| compound | space group | theory | remark | V/N [A^3/atom] | lab value |
|---|---|---|---|---|---|
| Ba3Pd2Ge4 | C2/m, No. 12 | MACE-MPA-0 (machine-learned potential) | - | 27.9 | - |
| InAl4GaSe5S | Cm | rev-vdW-DF2 | - | 25.3 | - |
| Sc4RhPd2Ga | R-3m, No. 166 | MACE-MPA-0 (machine-learned potential) | - | 18.1 | - |
| A15 V3Pt | Pm-3n | r2SCAN | - | 13.7 | volume = 13.89 Å³/atom (diffraction) |
| zinc-blende aluminum phosphide | - | HSE06 | - | 20.5 | - |
| Ba3In2Bi2Sb2 | Cm, No. 8 | MACE-MPA-0 (machine-learned potential) | - | 38.1 | - |
| Cs3AgO | P6_3/mmc, No. 194 | HSE06 | - | 44.4 | - |
| YFeGe2 | R-3m, No. 166 | PBEsol | not the ground state | 17.0 | - |
| Ba3SiS2O3 | R3m, No. 160 | PBEsol | - | 23.1 | - |
| MoPt5 | P-62m, No. 189 | PBEsol | - | 15.0 | - |
| CaPb2SnTe3S | Pm, No. 6 | MACE-MPA-0 (machine-learned potential) | - | 32.8 | - |
| CuFeSb | R3m, No. 160 | SevenNet-l3i5 (machine-learned potential) | - | 16.6 | - |
| FeCr2Se4 | C2/m, No. 12 | r2SCAN | - | 19.8 | - |
| Mg2Y2Cu | Ibam, No. 72 | r2SCAN | - | 24.2 | - |
| In2AlGaP2As2 | P2 | HSE06 | - | 24.1 | - |
| Zr2N2Te | P6_3/mmc, No. 194 | r2SCAN | - | 16.7 | - |
| Co6BSi2 | P-62m | r2SCAN | doubtful | 10.1 | - |
| MnCo3B2 | Fmm2, No. 42 | r2SCAN | - | 8.9 | - |
| KTaO3 (potassium tantalate) | R-3, No. 148 | PBEsol | - | 15.1 | KTaO3 (Pm-3m): volume = 12.69 Å³/atom (298 K, diffraction) |
| Ti6MoCu | I4/mmm | PBEsol | - | 15.6 | - |
| La2Pd | R-3m, No. 166 | PBEsol | - | 29.7 | - |
| MnRuP4 | P2/m, No. 10 | r2SCAN | - | 14.0 | - |
| PbCdSn2Te2Se2 | Pmmm, No. 47 | N12-SX | - | 29.2 | - |
| Pt6Cu5Sb | Immm, No. 71 | PET-OMat-S (machine-learned potential) | - | 14.5 | - |
| FeB (iron monoboride) | P-6m2, No. 187 | HISS | - | 7.7 | FeB (Pnma): volume = 8.23 Å³/atom (300 K, diffraction) |
| Ag3PSe4 | I-42m, No. 121 | PET-OMAD-S (machine-learned potential) | - | 24.2 | - |
| BaIr2B2 | I4/mmm | PBEsol | - | 17.3 | - |
| CsKO | C2/m, No. 12 | MACE-MPA-0 (machine-learned potential) | - | 36.8 | - |
| La3RhIn3Sn2 | P-62m, No. 189 | PBEsol | - | 25.8 | - |
| MgPtAs | F-43m, No. 216 | PBEsol | - | 18.4 | - |
| Sr3Au2Al7 | R-3m, No. 166 | PBEsol | - | 21.3 | - |
| BeZn2Hg2Te5 | P1, No. 1 | HSE06 | - | 29.7 | - |